Simulation summary

[GGA-PBE] NbBiO₄ [Cmmm]: electron effective mass m* = 0.54 m_e
[PET-OMat-S+D3(BJ) (machine-learned potential)] Bi₃SbSeTe₅ [Cm] (remark: without LO-TO splitting): maximum zone-center phonon frequency (no LO-TO splitting) = 159 cm-1
[DFT-LDA] AlB5N6 [P-6m2] (remark: doubtful: it includes the strain energy of another functional's geometry): E_form = -1.07 eV/atom
[revTPSS] Mo4SSe5Te2 [Pm], -2.25% uniaxial strain along [010]: reciprocal of the direction-averaged inverse hole effective mass = 1.310 m_e
[GGA-PBEsol] ZnAgYP₂ [P3m1], on the lattice of LaAgZnP2: average nearest-neighbor distance = 2.603 angstrom, average nearest-neighbor distance at the 12-coordinate Y site = 3.185 angstrom
[DFT-LDA] Pb₂Ba₃O₇ [I4/mmm]: electron effective mass m* = 0.31 m_e
[PET-OMat-S (machine-learned potential)] Mn2ZrTiO6 [R3] (remark: without LO-TO splitting): maximum zone-center phonon frequency (no LO-TO splitting) = 632 cm-1
[GGA-PBE] RuCo5Ni2Al18 [Cm]: E_form = -0.47 eV/atom
[r2SCAN meta-GGA] OsCs₂Cl₃Br₃ [Fmm2]: electronic density of states near the Fermi level (within about 0.2 eV) = 0.311 states/eV per atom, spin polarization around the Fermi energy = -99.90 %, max. atomic spin moment ms = 1.549 Bohr magnetons
[GGA-PBEsol] ordered In₄Ge₀.₅Si₀.₅O₈ [P1̄]: volume per atom = 13.1 Å^3/atom
[r2SCAN meta-GGA] BiCuAg₂ [P3m1], at 2.5 GPa: unit cell dimension a = 3.197 angstrom, c lattice constant = 8.766 angstrom, density ρ = 10.45 g/cm^3, average nearest-neighbor distance = 2.722 angstrom, average nearest-neighbor distance at the 12-coordinate Bi site = 3.110 angstrom
[r2SCAN meta-GGA] Mo₂ScCsO₈ [P3̄m1], +1% uniaxial strain along [1-100] (remark: doubtful): reciprocal of the direction-averaged inverse hole effective mass = 3.549 m_e
[GGA-PBEsol] NbP [I4₁md], -1% biaxial strain in the (001) plane: unit cell dimension a = 3.286 angstrom, c lattice constant = 11.40 angstrom, density ρ = 6.683 g/cm^3, average nearest-neighbor distance = 2.510 angstrom, shortest P–neighbor distance in the first coordination shell = 2.510 angstrom, first-shell P bond distance (max.) = 2.513 angstrom [observed: unstrained NbP (NbP type, room-temperature phase, I41md): a = 3.325, c = 11.38 Å; unstrained NbP (β, I41md): density = 6.54 g/cm³ (X-ray)]
[DFT-LDA] Sb [Pm3̄m]: volume per atom = 28.4 Å^3/atom [observed: volume = 31.55 Å³/atom (diffraction)]
[vdW-DF] GeF₂ [Pnma]: electron effective mass m* = 1.04 m_e
[SevenNet-0 (machine-learned potential)] CuAu₂Zr₆ [C2/m], +3.6% shear strain between [010] and [100]: strain energy = 1.820 meV atom⁻¹, shear stress component = 0.770 GPa
[AM05] ScH₂F [P4/mmm]: minimum optical phonon frequency ω_min at the Γ point (imaginary modes negative) = -334.6 cm-1
[GGA-PBE] MnEr₂Ge₃ [Fddd]: volume per atom = 20.0 Å^3/atom
[GGA-PBEsol] WRuO₅ [P4/mmm]: net magnetization = 0.18 μB/atom
[GGA-PBE] NbN [I4₁md]: volume per atom = 10.9 Å^3/atom [observed: NbN (Fm-3m): volume = 10.50 Å³/atom (diffraction)]
[LDA+U] NiFe₃Li₃O₈ [R3̄m]: net magnetization = 1.00 μB/atom
[GGA-PBE] Mn3VAs3 [C2/m]: unit cell dimension a = 13.54 angstrom, length of lattice vector b = 3.444 angstrom, c lattice constant = 9.216 angstrom, β angle of the conventional unit cell = 102.9 degrees
[GGA-PBEsol] Al₂Mg₃O₆ [R3m], -1.6% biaxial strain in the (0001) plane: unit cell dimension a = 3.098 angstrom, c lattice constant = 40.85 angstrom, density ρ = 3.269 g/cm^3, average nearest-neighbor distance = 1.910 angstrom, shortest O–neighbor distance in the first coordination shell = 1.789 angstrom, first-shell O bond distance (max.) = 2.016 angstrom
[r2SCAN meta-GGA] SnSi3Ge4 [Cm], -0.75% biaxial strain in the (100) plane (remark: doubtful: the gap is so narrow that the bands may be crossed or inverted): calculated band-gap energy = 0.05 eV
[RPBE] Ta₃SbSe₁₀ [Pmm2]: E_form = -0.23 eV/atom
[rVV10] PbAs₂Se₂Te₂ [R3̄m], on the lattice of PbAs2S2Te2 (remark: doubtful: the gap is so narrow that the bands may be crossed or inverted): calculated band-gap energy = 0.13 eV
[PBE+D3(BJ)] WReSe4 [Cm]: shortest Re–neighbor distance in the first coordination shell = 2.493 angstrom, first-shell Re bond distance (max.) = 2.537 angstrom
[r2SCAN meta-GGA] ordered Hf₀.₂₅Zr₀.₇₅O₂ [C2/m]: shortest Hf–neighbor distance in the first coordination shell = 2.179 angstrom, first-shell Hf bond distance (max.) = 2.189 angstrom
[GGA-PBEsol] InPO₄ [Pnma] (remark: doubtful): reciprocal of the direction-averaged inverse hole effective mass = 2.163 m_e
[rev-vdW-DF2] CrVS4 [P-6m2], +1.5% biaxial strain in the (0001) plane, other dimensions held: calculated band-gap energy = 0.00 eV
[GGA-PBEsol] ordered Cd₀.₅Zn₀.₅S [P4̄m2], at 1.5 GPa: static dielectric constant κ = 9.3
[PW91] HfN [P6₃/mmc] (remark: doubtful): ⟨vF⟩ = 5.028 10⁵ m/s